DFT results

At the SevenNet-l3i5 (machine-learned potential) level, Mg2ZrGeO6 (R3) shows a shear modulus (Hill average) of 73.90 GPa, a Young's modulus (Hill average) of 189.0 GPa, an elastic constant C11 of 280.4 GPa, an elastic constant C12 of 125.3 GPa, an elastic constant C13 of 73.24 GPa and an elastic constant C33 of 207.1 GPa.

At the SevenNet-l3i5 (machine-learned potential) level, CdZnV4O8 (F-43m) shows a shear modulus (Hill average) of 17.95 GPa, a Young's modulus (Hill average) of 51.73 GPa, an elastic constant C11 of 150.4 GPa, an elastic constant C12 of 142.5 GPa and an elastic constant C44 of 42.68 GPa.

At the GFN1-xTB (tight binding) level, Ti7V (P-6m2) shows a shear modulus (Hill average) of 54.09 GPa, a Young's modulus (Hill average) of 143.7 GPa, an elastic constant C11 of 231.2 GPa, an elastic constant C12 of 116.1 GPa, an elastic constant C13 of 88.70 GPa and an elastic constant C33 of 209.1 GPa.

At the MACE-MPA-0 (machine-learned potential) level, lutetium niobate (LuNbO4) (P21) shows a shear modulus (Hill average) of 79.91 GPa, a Young's modulus (Hill average) of 208.8 GPa, a Poisson's ratio (Hill average) of 0.306, a longitudinal speed of sound in a polycrystal of 6.115 km/s, a transverse speed of sound in a polycrystal of 3.232 km/s and an elastic Debye temperature of 469.7 K.

According to GFN1-xTB (tight binding), fluorite-type cobalt disilicide has a shear modulus (Hill average) of 42.27 GPa, a Young's modulus (Hill average) of 117.3 GPa, an elastic constant C11 of 215.9 GPa, an elastic constant C12 of 152.6 GPa and an elastic constant C44 of 51.28 GPa. Experiment gives it a Young's modulus of 160 GPa, a C11 of 225 GPa (single crystal, 298 K, ultrasonic), a C12 of 138 GPa (single crystal, 298 K, ultrasonic) and a C44 of 84 GPa (single crystal, 298 K, ultrasonic).

At the DFT (PBEsol) level, CdZnHf2O6 (R3) shows a shear modulus (Hill average) of 45.29 GPa, a Young's modulus (Hill average) of 124.1 GPa, an elastic constant C11 of 293.7 GPa, an elastic constant C12 of 164.9 GPa and an elastic constant C13 of 95.77 GPa.

At the MACE-MPA-0 (machine-learned potential) level, Ga2Al2AsSb3 (Pm) shows a shear modulus (Hill average) of 26.76 GPa, a Young's modulus (Hill average) of 68.67 GPa, a Poisson's ratio (Hill average) of 0.283, a Vickers hardness (empirical estimate) of 4.041 GPa, a longitudinal speed of sound in a polycrystal of 4.348 km/s and a transverse speed of sound in a polycrystal of 2.392 km/s.

According to CHGNet 0.3.0 (machine-learned potential), VTa2NbO8 (Cmmm) has a shear modulus (Hill average) of 41.32 GPa, a Young's modulus (Hill average) of 114.1 GPa, a Poisson's ratio (Hill average) of 0.381, a longitudinal speed of sound in a polycrystal of 5.446 km/s, a transverse speed of sound in a polycrystal of 2.388 km/s and an elastic Debye temperature of 349.6 K.

At the DFT (PBE) level, hexagonal chromium disilicide shows a shear modulus (Hill average) of 157.2 GPa, a Young's modulus (Hill average) of 371.6 GPa, an elastic constant C11 of 399.5 GPa, an elastic constant C12 of 64.78 GPa and an elastic constant C13 of 105.0 GPa. Experimentally, it has a shear modulus of 153.3 GPa (single crystal), a Young's modulus of 347 GPa, a C11 of 372.2 GPa (single crystal), a C12 of 45.3 GPa (single crystal) and a C13 of 82.6 GPa (single crystal).

At the MACE-MPA-0 (machine-learned potential) level, Hf2Zr3O10 (I4/mmm) shows a shear modulus (Hill average) of 90.24 GPa, a Young's modulus (Hill average) of 240.2 GPa, an elastic constant C11 of 354.7 GPa, an elastic constant C12 of 268.3 GPa, an elastic constant C13 of 87.89 GPa and an elastic constant C33 of 536.2 GPa.

At the SevenNet-l3i5 (machine-learned potential) level, Pb2HfTiO6 (Fm-3m) shows a shear modulus (Hill average) of 58.47 GPa, a Young's modulus (Hill average) of 157.2 GPa, an elastic constant C11 of 291.6 GPa, an elastic constant C12 of 105.9 GPa and an elastic constant C44 of 42.52 GPa.

At the DFT (PBEsol) level, lanthana (La2O3) (P-4m2) shows a shear modulus (Hill average) of 38.90 GPa, a Young's modulus (Hill average) of 103.0 GPa, an elastic constant C11 of 168.8 GPa, an elastic constant C12 of 75.86 GPa and an elastic constant C13 of 56.36 GPa.

According to DFT (PBE), ordered Na0.75Li0.25I (P-43m) has a shear modulus (Hill average) of 2.40 GPa, a Young's modulus (Hill average) of 6.72 GPa, an elastic constant C11 of 13.34 GPa, an elastic constant C12 of 10.68 GPa and an elastic constant C44 of 3.54 GPa.

At the SevenNet-0 (machine-learned potential) level, LuGa2AlO6 (R3) shows a shear modulus (Hill average) of 76.26 GPa, a Young's modulus (Hill average) of 200.6 GPa, an elastic constant C11 of 323.9 GPa, an elastic constant C12 of 160.0 GPa, an elastic constant C13 of 106.8 GPa and an elastic constant C33 of 259.5 GPa.

According to DFT (PBEsol), alpha-quartz silica (P3221) has a shear modulus (Hill average) of 39.53 GPa, a Young's modulus (Hill average) of 82.15 GPa, an energy relative to the Ima2 structure of -2.81 meV/atom, a Poisson's ratio (Hill average) of 0.039 and a longitudinal speed of sound in a polycrystal of 5.653 km/s. In experiments on SiO2 (P3221), the shear modulus is 44.3 GPa (295 K, Voigt-Reuss-Hill average of measured elastic constants), the Young's modulus is 95.6 GPa (single crystal, Hill average of measured single-crystal constants), the Poisson's ratio is 0.08 (quartz, isotropic mean value for mineral) and the longitudinal speed of sound is 6.05 km/s (quartz, isotropic average).

At the CHGNet 0.3.0 (machine-learned potential) level, rock-salt zinc sulphide (Fm-3m) shows a shear modulus (Hill average) of 30.25 GPa, a Young's modulus (Hill average) of 81.38 GPa, an elastic constant C11 of 156.5 GPa, an elastic constant C12 of 53.02 GPa, an elastic constant C44 of 20.79 GPa and a Poisson's ratio (Hill average) of 0.345. Experiment gives ZnS (cubic, F-43m) a shear modulus of 33 GPa (polycrystal, 293 K, isotropic average from single-crystal data). Experiment gives ZnS (phase not stated) a Young's modulus of 74.5 GPa (CVD) and a Poisson's ratio of 0.29.